According to HISS, an AuV5(100) slab (space group Cmmm, no. 65) (8.7 Å slab) has a computed band gap of 0.00 eV. At the hybrid DFT (HSE06) level, Au4PdCa5 (space group P4/mmm, no. 123) shows a computed band gap of 0.00 eV. At the DFT (r2SCAN) level, an Al3NbTi2(11-20) slab (space group P-3m1, no. 164) (4.5 Å slab) shows a computed band gap of 0.00 eV. At the DFT (LDA) level, ordered SnSTe0.25Se0.75 (space group Pm, no. 6) shows a computed band gap of 0.00 eV. According to DFT (PBEsol), a (0001) film of PdCo (thickness ≈ 8 Å, indexed as {111} in the underlying cubic cell) has a computed band gap of 0.00 eV. According to hybrid DFT (HSE06), the (110) surface of BaSrPdAg (space group F-43m) (8.1 Å film) has a computed band gap of 0.00 eV. According to HSEsol, a (110) film of Hf4C3N (about 11 Å thick ({100} on the underlying cubic axes), with Si for the outermost C) has a computed band gap of 0.00 eV. At the hybrid DFT (HSE06) level, VNbO5 (space group P-1, no. 2) shows a computed band gap of 3.37 eV. According to HSEsol, a PtRh4Ti5(110) slab (space group P4/mmm, no. 123) (6.1 Å slab) has a computed band gap of 0.00 eV. According to r²SCAN-L, YZrZn6 (space group P-6m2) has a computed band gap of 0.00 eV. According to hybrid DFT (HSE06), a (001) film of PtIr (~8 Å thick, outermost Ir replaced by Co) has a computed band gap of 0.00 eV. According to HSE12, a Hf2As(10-10) slab (space group P-62m, no. 189) (12.5 Å slab) has a computed band gap of 0.00 eV. According to r²SCAN+D3(BJ), a sheet of Ga2SeS (space group Imm2) (2 layers) has a computed band gap of 2.25 eV. According to hybrid DFT (HSE06), a RuTi3(110) slab (space group Fm-3m, no. 225) (8.8 Å slab) has a computed band gap of 0.00 eV. According to HISS, a sheet of InAuTe2 (space group Pccm, no. 49) (thickness of 4 layers) has a computed band gap of 1.74 eV. At the DFT (r2SCAN) level, a (100) film of ZrYGe (thickness t ≈ 8 Å (ordered-cell indices)) shows a computed band gap of 0.00 eV. According to DD-r²SCANH, AlSc2P3 (space group C222, no. 21) has a computed band gap of 2.41 eV. At the HISS level, the (111) surface plane of ceria (CeO2) (9.3 Å slab) shows a computed band gap of 4.21 eV. When bulk CeO2 (Fm-3m) is measured, the band gap is 3.2 eV (approximate value). At the hybrid DFT (HSE06) level, Co4TaNb2TiSi4 (space group Pmm2, no. 25) shows a computed band gap of 0.00 eV. According to HSEsol, a CdK2SbH(100) slab (space group P2_1/m, no. 11) (21.2 Å slab) has a computed band gap of 1.33 eV. At the HSE03 level, the (010) surface of Sc3Mn2PdGe3 (space group Amm2) (22.5 Å film) (remark: not the ground state) shows a computed band gap of 0.00 eV. At the hybrid DFT (HSE06) level, an In5Au3Sb(010) slab (space group Imm2, no. 44) (20.9 Å slab) shows a computed band gap of 0.00 eV. At the DFT (r2SCAN) level, CuAgLaGe2 (space group I-4m2, no. 119) shows a computed band gap of 0.00 eV. According to hybrid DFT (HSE06), a (10-10) film of Ag2LaLiP2 (thickness t ≈ 15 Å (ordered-cell indices)) has a computed band gap of 0.48 eV. At the hybrid DFT (HSE06) level, a (100) film of Sc4FeCo3 (about 9 Å thick ({110} on the underlying cubic axes)) shows a computed band gap of 0.00 eV. At the hybrid DFT (HSE06) level, a CrLa2O6(001) slab (space group C2/c, no. 15) (8.0 Å slab) shows a computed band gap of 3.63 eV. As measured, bulk CrLa2O6 (C2/c) has a band gap of 2.39 eV (powder, diffuse reflectance absorption edge). At the hybrid DFT (HSE06) level, CoFeAu2F12 (space group P-1, no. 2) shows a computed band gap of 2.54 eV. According to DFT (PBEsol), an Al2Ag5(10-11) slab (space group R-3m, no. 166) (7.5 Å slab) has a computed band gap of 0.00 eV. According to DFT (PBEsol), a (100) film of Al2Ba3GeSi (thickness t ≈ 11 Å (ordered-cell indices)) has a computed band gap of 0.00 eV. According to hybrid DFT (HSE06), PdYGe2 (space group Cmcm, no. 63) has a computed band gap of 0.00 eV. According to hybrid DFT (HSE06), a Ni4CaGe6(001) slab (space group I-42m, no. 121) (8.7 Å slab) has a computed band gap of 0.00 eV. According to HSEsol, Cs4H2FBr (space group Pmmm) has a computed band gap of 3.60 eV.